Computed values

[HSE06 hybrid DFT] Fe2SiO4 spinel: computed bandgap energy = 3.1 eV
[DD-r²SCANH with spin-orbit coupling] ZnBeAlPN4 (space group Pc): computed bandgap energy = 6.6 eV
[HSE06 hybrid DFT] Sr2NdTaO6 (space group P21/c) (remark: 4f levels left out): computed bandgap energy = 5.3 eV
[r²SCAN+rVV10] KBa3Hf3O8F3 (space group P4/nmm), spin-paired calculation: computed bandgap energy = 4.0 eV
[r2SCAN meta-GGA] Hf9C6Sb2 (space group C2/m): computed bandgap energy = 0.0 eV
[r²SCAN+U] Mg5VO6 (space group C2/m): computed bandgap energy = 2.6 eV
[G0W0 with spin-orbit coupling] BaCH4 (space group Pnma): computed bandgap energy = 4.7 eV
[HSE06 hybrid DFT] Mg3In2Te4 (space group P-3m1): computed bandgap energy = 1.0 eV
[HSE06 hybrid DFT] InNb3O8 (space group P-1): computed bandgap energy = 1.7 eV
[HSE06 hybrid DFT] DyAuS2 (space group R-3m) (remark: 4f levels left out): computed bandgap energy = 2.8 eV
[r2SCAN meta-GGA] Sr6CaMg4O5N4 (space group R-3m): computed bandgap energy = 2.3 eV
[DD-r²SCANH] SiS2 (space group Fdd2): computed bandgap energy = 5.0 eV
[G0W0 with spin-orbit coupling] HgZn2BeTe4 (space group P-4m2): computed bandgap energy = 1.7 eV
[HSE06 hybrid DFT] Li5Ba6Cu5MgGe4Si2S24 (space group P1): computed bandgap energy = 2.8 eV
[DD-r²SCANH with spin-orbit coupling] ZrSnS3 (space group Pnma): computed bandgap energy = 1.7 eV [measured: band gap = 1.16 eV (powder, optical measurement)]
[HSE06 hybrid DFT] Ca7SnNb8F48 (space group P1): computed bandgap energy = 2.0 eV
[r2SCAN meta-GGA] LiCuMg10Zn16Te27 (space group R3m): computed bandgap energy = 1.8 eV
[r²SCANh] weberite-type Y3TaO7 (space group C2221): computed bandgap energy = 5.0 eV
[HSE06 hybrid DFT] BaLu2Te4 (space group Pnma): computed bandgap energy = 1.3 eV
[HSE06 hybrid DFT] RbReO3S (space group P21/c): computed bandgap energy = 3.9 eV
[DD-r²SCANH] LiCa2Mg2AlN4 (space group P21/c): computed bandgap energy = 4.5 eV
[G0W0 with spin-orbit coupling] Be3B7N7Te3 (space group P-3): computed bandgap energy = 3.0 eV
[HSE06 hybrid DFT] AgScHfSe2S2 (space group P4122): computed bandgap energy = 1.5 eV
[r²SCAN+rVV10] Cu2BeSiS4 (space group I-4): computed bandgap energy = 2.1 eV
[HSE06 hybrid DFT] Y2Be2SiO7 (space group P-421m): computed bandgap energy = 7.0 eV
[HSE06 hybrid DFT] LuAlO3 (space group Pnma): computed bandgap energy = 7.7 eV
[r2SCAN meta-GGA] Cu2PtI5 (space group I4/m): computed bandgap energy = 0.0 eV
[HSE06 hybrid DFT] LiBaF3 (space group Pm-3m): computed bandgap energy = 8.8 eV [measured: optical gap = 10.08 eV (single crystal, VUV absorption edge)]
[HSE06 hybrid DFT] Sr3AlN3 (space group P63/m): computed bandgap energy = 1.4 eV
[HSE06 hybrid DFT] USc6C6 (space group R-3): computed bandgap energy = 1.3 eV
[HSE06 hybrid DFT] Y2FeTiO6 (space group P21/c): computed bandgap energy = 2.5 eV
[HSE06 hybrid DFT] Zn4Ge5P6Te (space group F-43m): computed bandgap energy = 0.6 eV